formula; symmetry; case; functional; remark; result; expt.
body-centered cubic SF6; -; under an applied pressure of 8 GPa; GW (G0W0@HSE06); -; calculated electronic band gap 13.46 eV; -
Zr3O; R-3c; +2% biaxial strain parallel to (11-20); DFT-HSE06; -; cell volume per atom 18.2 A^3/atom; unstrained Zr3O (R-3c): volume = 17.83 Å³/atom (diffraction)
ordered TiMoS0.5Se3.5; P3m1; -; rev-vdW-DF2; -; cell volume per atom 20.8 A^3/atom; -
Hf2TeSH2Br2; Pm; -; r²SCAN+D3(BJ); -; "energy at which optical absorption first reaches 10 per micrometre 2.281 eV; spectral reflectance at 589 nm 29.55 %; optical constant n at 589 nm 3.379; extinction coefficient at 589 nm 0.097; optical constant n at 193 nm 2.190; extinction coefficient at 193 nm 1.614"; -
AgMn2GaSe4; I-42m; -; PET-OMat-S (machine-learned potential); "not the ground state; without LO-TO splitting"; maximum zone-center phonon frequency (no LO-TO splitting) 227 cm⁻¹; -
CN2OS2; P212121; -; N12-SX; -; "calculated lowest direct band-gap energy E_dir 3.470 eV; median of the optical transition energies 7.467 eV"; -
Sn3GeSi2; C222; -; DFT-HSE06; -; cell volume per atom 27.6 A^3/atom; -
Al4Li3La2Mg; P-4m2; -; DFT-PBEsol; -; cell volume per atom 21.7 A^3/atom; -
TiCaAs2O8; C2/m; fixed CaTiP2O8 cell; DFT-HSE06; -; calculated electronic band gap 4.00 eV; -
Y2BiO2; I4/mmm; +1.2% uniaxial strain along [100]; DFT-PBEsol; -; cell volume per atom 19.7 A^3/atom; -
Sc2InGa2N5; R3m; at 3 GPa; MACE-MPA-0 (machine-learned potential); -; cell volume per atom 10.9 A^3/atom; -
Zn2Sn3MgO6; Cmm2; -; vdW-DF-cx; -; calculated electronic band gap 0.62 eV; -
Mn2Ru2PdPt5Ni6; Fmm2; -; BEEF-vdW; -; net magnetization 1.00 Bohr magnetons per atom; -
PbMg3SrN4; P1; Cm ordered phase, 46% dissimilar pairs; DFT-r2SCAN; -; cell volume per atom 14.6 A^3/atom; -
Na3Ba3As2Bi; P-62m; -; DFT-PBEsol; -; "elastic stiffness coefficient c13 19.25 GPa; elastic stiffness coefficient c33 65.98 GPa; elastic stiffness coefficient c44 25.39 GPa; ν_H 0.216; isotropic aggregate V_P 3.477 km/s; polycrystalline transverse sound velocity 2.093 km/s"; -
NbAu3Zn2; P4/mmm; -; BEEF-vdW; -; cell volume per atom 17.2 A^3/atom; -
ordered In0.5Ga0.5P0.75As0.25; R3m; -; DFT (LDA); -; calculated electronic band gap 0.32 eV; -
alpha-MoB; -; uniaxial ε_[001] = -4.5%, ε_⊥ = 0; MACE-MPA-0 (machine-learned potential); -; "E_strained − E_unstrained 41.84 meV atom⁻¹; uniaxial stress σ (positive in tension) -30.34 GPa"; -
Sr2NiPd; P63/mmc; -; MACE-MPA-0 (machine-learned potential); -; compression modulus 28 GPa; -
NiNb4; Fmmm; -; DFT (LDA); -; average DOS within approximately ±0.2 eV of the Fermi level 1.010 states/eV per atom; -
Cu2MgSiS2Se2; C2; -; PET-MAD-S 1.6 (machine-learned potential); -; lowest zone-center optical phonon frequency (negative if imaginary) 67.24 cm⁻¹; -
ordered Hf0.4Zr0.6Se0.8Te1.2; Cm; -; rev-vdW-DF2; -; average DOS within approximately ±0.4 eV of the Fermi level 0.284 states/eV per atom; -
CoAuNa2O4; Pm; under an applied pressure of 2 GPa; vdW-DF-C09; -; net magnetization 0.00 Bohr magnetons per atom; -
V2WTiC4; C2/m; -; DFT-PBEsol; -; E_form -0.51 eV/atom; -